{"formula": "ScTaGaAl", "sg": "#25", "xc": "GGA-PBEsol", "remark": "without LO-TO splitting", "ω_max(Γ) [cm^-1]": 316}
{"formula": "MoW3S8", "sg": "#44", "xc": "HSEsol", "remark": "doubtful: the step to a band edge, which was taken from another method's bands, may not hold here", "calculated largest gap near EF [eV]": 1.319, "calculated HOMO-LUMO gap [eV]": 1.319, "experiment": "Mo0.25W0.75S2 (alloy, P63/mmc): band gap = 2.27 eV (1 layer, 300 K, scanning tunnelling spectroscopy)"}
{"formula": "KBr", "sg": "Pm-3m", "xc": "GW (G0W0@PBE)", "calculated VBM–CBM gap [eV]": 6.52, "experiment": "KBr (Fm-3m): band gap = 7.6 eV"}
{"formula": "MnNiAlSi(110) surface", "sg": "#216", "case": "slab thickness = 4.0 Å", "xc": "GGA-PBE", "γ_surf [J/m²]": 1.24}